DFT results

Task: estimate the PET-OMat-S (machine-learned potential) result for L12 FePt₃ in Pm3̄m, #221.
Answer: volume per atom 14.9 Å³/atom
In the lab, it shows a volume of 14.42 Å³/atom (diffraction).